{"formula": "AlH3", "sg": "Pnnm", "case": "+1% uniaxial strain along [100]", "xc": "SevenNet-0 (machine-learned potential)", "volume [Å³ per atom]": 9.8, "lab value": "unstrained AlH3 (Pnnm): volume 9.52 Å³/atom (293 K, diffraction)"}